| Formula | Symmetry | System | Functional | Remark | Result | expt. |
|---|---|---|---|---|---|---|
| zinc-blende AlN | - | (110) facet, 9.3 Å film | DFT-PBE | - | ionisation energy 5.63 eV | AlN (P63mc): ionisation energy 9.5 eV (air-exposed epitaxial film, unchanged after sputter and anneal, synchrotron ARUPS) |
| calcite-type NiCO3 | - | neutral interstitial H atom, 40-atom cell | DFT-r2SCAN | - | calculated width of the largest electronic gap close to EF 2.663 eV; calculated gap between the highest occupied and lowest unoccupied levels 0.000 eV | - |
| zinc-blende MgO | - | (110) facet, 8.2 Å film | DFT-PBE | - | surface energy σ 1.32 J m-2 | MgO (Fm-3m): mean surface energy 1.2 J/m² (298 K) |
| Sc3ThAs4 | Pm-3m, cubic | Sn dopant on an As site (next to 6 Sc), 25% Sn | DFT-r2SCAN | - | lattice constant a 5.775 Å; mean dopant–neighbour distance over the 6 closest atoms 2.887 Å; volume change per atom 5.114 % | - |
| Al3TiO6 | R3, rhombohedral | - | RPBE | doubtful | density of electronic states g(E) within roughly 0.4 eV on either side of the Fermi level 0.309 states/eV per atom; spin polarization ratio near the Fermi energy 99.06 % | - |
| W2NbTaS8 | Imm2, orthorhombic | neutral W monovacancy, 24-atom cell | PBE+D3(BJ) | - | average outward movement of the atoms coordinating the defect site 0.028 Å; max. displacement of host atoms 0.432 Å | - |
| CoNiGeSi | Pmn21 | - | MACE-MPA-0 (machine-learned potential) | - | enthalpy of formation -0.40 eV/atom | - |
| TiS3 | - | neutral S monovacancy (4-fold site) in a sheet, 32-atom cell | DFT-PBEsol | doubtful: the moment doesn't fit the electron count, so bands are partly filled on this k-mesh | calculated width of the largest electronic gap close to EF 0.378 eV; calculated gap between the highest occupied and lowest unoccupied levels 0.000 eV | - |
| TaAs | I41md | (110) surface, 6.1 Å film | DFT-HSE06 | - | calculated electronic band gap 0.00 eV | - |
| 3R-CaSi2 | R-3m | (10-11) surface, 16.1 Å film | DFT-PBEsol | - | average nearest-neighbor distance 2.584 Å; film thickness (nucleus to nucleus) 13.74 Å; minimum atomic pair distance r_min 2.352 Å | - |
| SbGaSe2Te | R3m | sheet, 1 layer | SevenNet-0 (machine-learned potential) | doubtful: it includes the strain energy of another functional's geometry | enthalpy of formation -0.30 eV/atom | - |
| GaAlO3 | R3c, rhombohedral | - | HSE06@PBE | - | calculated electronic band gap 6.00 eV | GaAlO3 (alloy, R-3c): band gap 6.45 eV (film, XPS energy-loss onset) |
| Ru2CrLi | Fm-3m, cubic | (110) facet, 10.3 Å film | DFT-PBEsol | doubtful: it includes the strain energy of another functional's geometry | surface energy σ 2.46 J m-2 | - |
| Sc2AlN3 | I4/mmm | (110) surface, 6.6 Å film | DFT (LDA) | doubtful: it includes the strain energy of another functional's geometry | surface energy σ 1.40 J m-2 | - |
| NaNCO | R3m, rhombohedral | neutral Na monovacancy, 52-atom cell, from the pure elements | DFT-r2SCAN | - | formation energy 5.15 eV | - |
| 1T-PtSSe | - | ultrathin sheet, 2 layers | DFT-PBE | doubtful | ionisation energy 5.52 eV | - |